{"compound": "wulfenite (lead molybdate)", "measured": "C33 = 91.7 GPa (experiment of Coquin 1971), C44 = 26.7 GPa (experiment of Coquin 1971), C66 = 33.7 GPa (wulfenite, 298 K)", "method": "BLYP", "elastic constant C33 [GPa]": 77.7, "elastic constant C44 [GPa]": 20.4, "elastic constant C66 [GPa]": 27.7}
{"compound": "α-tin", "space_group": "#227", "measured": "C44 = 36 GPa (gray tin (α), single crystal)", "method": "optB88-vdW", "elastic constant C33 [GPa]": 55.0, "elastic constant C44 [GPa]": 25.0, "elastic constant C66 [GPa]": 25.0}
{"compound": "CsCl-type cesium iodide", "measured": "C44 = 8.25 GPa (single crystal, 4.2 K)", "method": "rVV10", "elastic constant C33 [GPa]": 27.3, "elastic constant C44 [GPa]": 8.7, "elastic constant C66 [GPa]": 8.7}
{"compound": "alpha-As2Te3", "space_group": "C2/m", "method": "DFT-r2SCAN", "elastic constant C33 [GPa]": 32.0, "elastic constant C44 [GPa]": 26.6, "elastic constant C66 [GPa]": 5.7}